Computed values

Q: What does r2SCAN+D3 give for tetragonal LaCoGe₃ (I4mm)?
A: The heat of formation is -0.60 eV per atom.

In experiments on ZrAl2 (P63/mmc), the formation enthalpy is -162 kJ/mol (Knudsen effusion).
Q: What does r2SCAN+rVV10 give for C14 ZrAl₂?
A: The heat of formation is -0.61 eV per atom.

Experimentally, Ag8SnSe6 (Pmn21) has a formation enthalpy of -320 kJ/mol (from the EMF of concentration cells).
Task: estimate the MS2 result for orthorhombic Ag₈SnSe₆ (remark: it relaxed far from the starting structure).
Answer: heat of formation -0.09 eV per atom

Task: estimate the revPBE+D3 result for tetragonal TlInSe2 (I4/mcm).
Answer: heat of formation -0.52 eV per atom

Task: estimate the RPBE result for orthorhombic Re₃B (Cmcm).
Answer: heat of formation -0.20 eV per atom

When FeTiO3 (R-3) is measured, the formation enthalpy is -1239 kJ/mol (ilmenite, 298 K).
Q: What does BEEF-vdW, with its ensemble's spread give for ilmenite FeTiO3 (R-3)?
A: The heat of formation is -2.24 eV per atom.

In experiments on Na2Te (Fm-3m), the formation enthalpy is -84 kcal/mol (298 K).
Task: estimate the LDA result for antifluorite Na₂Te.
Answer: heat of formation -0.93 eV per atom

Q: What does B3LYP give for Ca2N (R-3m)?
A: The heat of formation is -0.86 eV per atom.

Task: estimate the HSE06+D3 result for monoclinic NaCeP₂Se₆ (P2₁/c).
Answer: heat of formation -0.96 eV per atom

Q: What does PBE0 give for tetragonal Ba₃InS₄Cl (I4/mcm)?
A: The heat of formation is -2.01 eV per atom.

Measurements on WO2 (P21/c) find a formation enthalpy of -589.6 kJ/mol (298 K, Kubaschewski thermochemical tables).
Task: estimate the GGA-PBE result for monoclinic WO₂.
Answer: heat of formation -1.91 eV per atom

Q: What does rev-vdW-DF2 give for monoclinic GdCd₄O(BO₃)₃ (Cm)?
A: The heat of formation is -2.13 eV per atom.